{"formula": "SnO2", "sg": "P6222", "case": "at 4 GPa", "xc": "MS2", "average volume per atom [Å³ per atom]": 21, "observed": "SnO2 (P42/mnm) at ambient pressure: volume 11.97 Å³/atom (diffraction)"}
{"formula": "InGaTeSe", "sg": "P2/m", "case": "-1.6% uniaxial strain along [001]", "xc": "DFT-PBE", "average volume per atom [Å³ per atom]": 26}
{"formula": "ordered CrW0.5Mo0.5N2", "sg": "No. 164", "case": "ordered P3m1 structure with 18% unlike-atom pairs", "xc": "DFT-PBE", "average volume per atom [Å³ per atom]": 9}
{"formula": "Co4AlLiSe8", "sg": "No. 216", "xc": "SevenNet-l3i5 (machine-learned potential)", "average volume per atom [Å³ per atom]": 19}
{"formula": "TiLaLiO4", "sg": "No. 129", "case": "-2.25% (001) biaxial strain", "xc": "DFT-PBE", "average volume per atom [Å³ per atom]": 12, "observed": "unstrained TiLaLiO4 (P4/nmm): volume 12.28 Å³/atom (diffraction)"}
{"formula": "Cu3MgO4", "sg": "No. 215", "case": "under an applied pressure of 8 GPa", "xc": "DFT-PBE", "average volume per atom [Å³ per atom]": 11}
{"formula": "IrSi2", "sg": "Fm-3m", "xc": "DFT (r2SCAN)", "average volume per atom [Å³ per atom]": 15}
{"formula": "Pb3Sb", "sg": "No. 47", "xc": "DFT (r2SCAN)", "average volume per atom [Å³ per atom]": 31}
{"formula": "ordered InTe0.5Se0.5", "sg": "No. 160", "xc": "MACE-MPA-0+D3(BJ) (machine-learned potential)", "average volume per atom [Å³ per atom]": 33}
{"formula": "Bi4SeTe5", "sg": "Cm", "case": "at 4 GPa", "xc": "r2SCAN+D3(BJ)", "average volume per atom [Å³ per atom]": 30}
{"formula": "NbSiC2", "sg": "No. 156", "xc": "DFT-PBEsol", "average volume per atom [Å³ per atom]": 12}
{"formula": "cubic strontium dichloride", "xc": "PBE+D3(BJ)", "average volume per atom [Å³ per atom]": 28, "observed": "volume 28.23 Å³/atom (diffraction)"}
{"formula": "SnInNi2", "sg": "No. 225", "case": "+1% (001) biaxial strain", "xc": "vdW-DF-cx", "average volume per atom [Å³ per atom]": 15}
{"formula": "IrTiSi", "sg": "No. 62", "case": "+1.2% uniaxial strain parallel to [010]", "xc": "SevenNet-0 (machine-learned potential)", "average volume per atom [Å³ per atom]": 15}
{"formula": "ordered Hf0.25Zr0.25Ti0.5S2", "sg": "No. 21", "xc": "DFT-PBEsol", "average volume per atom [Å³ per atom]": 21}
{"formula": "NaNO2", "sg": "Imm2", "xc": "PET-OMat-S (machine-learned potential)", "average volume per atom [Å³ per atom]": 14, "observed": "volume 13.92 Å³/atom (diffraction)"}